{"compound": "4H-silicon carbide (10-10)", "space_group": "P6_3mc, No. 186", "system": "5.3 Å film with H-terminated surfaces", "method": "LDA", "EA [eV]": 2.19}
{"compound": "monoclinic gallia (100)", "system": "17.9 Å slab", "lab value": "electron affinity = 4 eV (single crystal, (100) face, photoemission spectroscopy)", "method": "PBE", "EA [eV]": 4.96}
{"compound": "3R-WS2", "space_group": "R3m", "system": "sheet, 4 layers", "method": "PBE+D3(BJ)", "remark": "doubtful", "EA [eV]": 3.87}
{"compound": "In6TeS2Se3", "system": "sheet", "method": "revPBE", "remark": "doubtful", "EA [eV]": 4.36}
{"compound": "GeO2", "space_group": "Pa-3", "system": "(001) surface, 4.8 Å film", "method": "LDA", "EA [eV]": 6.70}
{"compound": "zirconium oxide (ZrO2)", "space_group": "P4_2/nmc, No. 137", "system": "(100) facet, 7.2 Å slab", "lab value": "ZrO2 (phase not stated): electron affinity = 2.4 eV", "method": "PBEsol", "EA [eV]": 2.59}
{"compound": "As2BeGe (11-20)", "space_group": "R3m, No. 160", "system": "7.6 Å slab", "method": "RPBE", "EA [eV]": 4.49}
{"compound": "Sb2SeTe2", "space_group": "R3m, No. 160", "system": "sheet, thickness of 3 layers", "method": "vdW-DF-cx", "remark": "doubtful", "EA [eV]": 5.24}
{"compound": "3R-molybdenum(IV) sulfide", "system": "sheet, thickness of 2 layers", "lab value": "MoS2 (P63/mmc): electron affinity = 4 eV", "method": "r2SCAN+rVV10", "remark": "doubtful", "EA [eV]": 4.32}
{"compound": "ScGaN2", "space_group": "P3m1", "system": "(11-20) surface, 8.5 Å film", "method": "PBE", "EA [eV]": 2.58}
{"compound": "wolframite-type magnesium tungsten oxide (001)", "system": "10.0 Å slab", "method": "PBE", "EA [eV]": 4.16}
{"compound": "cadmium pyroarsenate (Cd2As2O7)", "system": "(110) film, ~11 Å thick, outermost O replaced by Se", "method": "rev-vdW-DF2", "EA [eV]": 4.85}